First-principles data

InOsOCl₄ (C2/m) by LDA => volume per atom 19.7 Å³/atom
tristrontium silicate (I4/mcm) by PBEsol => volume per atom 13.9 Å³/atom; vs measured: Sr3SiO5 (P4/ncc): volume = 14.32 Å³/atom (diffraction)
ZrTiSSe₃ (P3m1) by rVV10 => volume per atom 23.6 Å³/atom
CuAg3Br4 (P-43m) by LDA => volume per atom 26.2 Å³/atom
Cu₂Mg₂Ba (I4/mmm), -0.75% axial strain in the [001] direction by r2SCAN => volume per atom 23.5 Å³/atom
CaO2 (I41/amd) by r2SCAN => volume per atom 16.9 Å³/atom
B₄N₂PAs (R3m), -1% axial strain in the [0001] direction by PET-MAD-S 1.6 (machine-learned potential) => volume per atom 9.1 Å³/atom
ZnRhPtTa (I4̄m2) by PBEsol => volume per atom 14.6 Å³/atom
Ga₂ZnSiAs₄ (I4̄2m), +1% biaxial strain parallel to (100) by HSE06 => volume per atom 22.6 Å³/atom
Cd2Hg2S3Te (Pc) by PET-OMat-S (machine-learned potential) => volume per atom 28.9 Å³/atom
NbTaP₂ (Pmm2), +1.5% biaxial strain parallel to (010) by r2SCAN+rVV10+SOC => volume per atom 16.0 Å³/atom
Mg₂STe (I4̄2d) by r2SCAN0 => volume per atom 27.3 Å³/atom
Ag₅Pt (Cmmm) by r2SCAN => volume per atom 16.8 Å³/atom
SnSiGe₂ (P4̄m2) by r2SCAN => volume per atom 24.8 Å³/atom
Sr₂AsCl (R3̄m), +1% biaxial strain parallel to (0001) by LDA => volume per atom 29.0 Å³/atom
Y₂SiMoO₈ (I4̄) by PBEsol => volume per atom 11.4 Å³/atom
Sn₂SrAs₂ (C2/m) by r2SCAN => volume per atom 28.0 Å³/atom; vs measured: Sn2SrAs2 (R3m): volume = 27.27 Å³/atom (diffraction)
HgMgO₂ (R3̄m), under 4 GPa pressure by PBEsol => volume per atom 12.8 Å³/atom
C7Si (R3m) by PBEsol => volume per atom 6.8 Å³/atom
Tl3VSe4 (I-43m), +3% biaxial strain in the (111) plane by PBEsol => volume per atom 28.7 Å³/atom
SnCu₂Te₃ (Imm2), under 6 GPa pressure by LDA => volume per atom 25.4 Å³/atom
V₂Nb₂TiN₅ (P3m1) by r2SCAN => volume per atom 9.7 Å³/atom
α-beryllia by LDA => volume per atom 6.8 Å³/atom; vs measured: volume = 6.90 Å³/atom (diffraction)
cadmium(II) oxide (Pm3̄n) by r2SCAN+rVV10 => volume per atom 20.1 Å³/atom; vs measured: CdO (Fm-3m): volume = 12.94 Å³/atom (diffraction)